Calculated properties

Compound & Symmetry & System & experiment & Functional & Remark & Result \\
\hline
tetragonal HfTiTa2Ge2 & I4mm, no. 107 & - & - & PET-OMat-S (machine-learned potential) & - & enthalpy of formation -0.51 eV/atom \\
HfCo6Zn5 & Cmmm & (010) surface, 12.2 Å film & - & r2SCAN & doubtful: the cells may be in different spin or electronic states, so their differences needn't come from the stated change & E_vac − EF 4.70 eV \\
TaRuCoGa & F-43m & (110) surface, 6.4 Å film & - & HISS & - & calculated bandgap 0.00 eV \\
orthorhombic MnFe2Pt4Ni4 & Immm, no. 71 & - & - & r2SCAN & - & DOS within ~0.4 eV of EF 0.743 states/eV per atom; spin polarisation near the Fermi level -50.46 %; largest local magnetic moment (spin contribution) 3.940 Bohr magnetons; mixing energy relative to Fe3Pt4Ni4 and Mn3Pt4Ni4 in the Immm structure -4.435 meV atom⁻¹ \\
TiNbFe4 & F-43m & Os substituting for Fe, 1 in 16 & - & PBEsol+DMFT & - & maximum PM-phase persistent d-shell moment 0.857 Bohr magnetons; maximum instantaneous local moment of a d shell 2.016 Bohr magnetons \\
WPd2Ag & P4/mmm & - & - & r2SCAN+SOC & - & DOS within ~0.4 eV of EF 0.517 states/eV per atom \\
Bi2Sb2AsP3 & Cm & - & - & MACE-MPA-0 (machine-learned potential) & - & compression modulus 37 GPa \\
orthorhombic Rb2RhCo2S4 & Fmmm, no. 69 & substitutional palladium impurity at the cobalt site (Pd(Co)), 1/8 substitution & - & HSE06 & - & calculated largest energy gap near the Fermi level 1.489 eV; calculated HOMO-LUMO gap 1.489 eV; total spin magnetic moment of the cell 11 Bohr magnetons; largest local magnetic moment (spin contribution) 1.256 Bohr magnetons \\
trigonal PtSnMoS6 & P312, no. 149 & freestanding sheet, N = 2 layers & - & HSE06 & - & CBM depth below vacuum 5.43 eV \\
tetragonal ZrS & P4/nmm, no. 129 & substitutional bromine impurity at the sulfur site (Br(S)), 1/16 substitution & - & TM & - & DOS within ~0.4 eV of EF 0.581 states/eV per atom \\
rhombohedral Mg3Rh3Ge & R-3m, no. 166 & neutral germanium monovacancy (V(Ge)), vs. pure elements, 28 atoms/cell & - & r2SCAN & - & formation energy E_f 3.58 eV \\
hexagonal Ga2O3 & P63/mmc, no. 194 & substitutional indium impurity at the gallium site (In(Ga)) (6-fold site), 1/16 substitution & - & r2SCAN & - & unit-cell parameter a 3.177 angstrom; unit-cell parameter c 11.91 angstrom; average distance from the dopant site to its 6 nearest neighbors 2.186 angstrom; relative change in volume per atom 1.429 % \\
tetragonal Y2RuNi(110) surface & P4/mmm, no. 123 & 7.1 Å thick film & - & HSE06 & - & DOS within ~0.2 eV of EF 0.634 states/eV per atom \\
cubic PtIn2 & Fm-3m, no. 225 & substitutional tin impurity at the platinum site (Sn(Pt)), x_Sn = 6.25% & - & r2SCAN & - & unit-cell parameter a 6.437 angstrom; average distance from the dopant site to its 8 nearest neighbors 2.981 angstrom; relative change in volume per atom 1.554 % \\
monoclinic PtS2Cl2 & C2/m, no. 12 & - & - & HSE06+D3 & - & mean interlayer distance 6.838 angstrom \\
hexagonal LaSF(11-20) surface & P-6m2, no. 187 & 16.4 Å thick film & bulk LaSF (P4/nmm): optical gap 2.8 eV (at an unstated temperature) & HSE12s & - & calculated bandgap 2.75 eV \\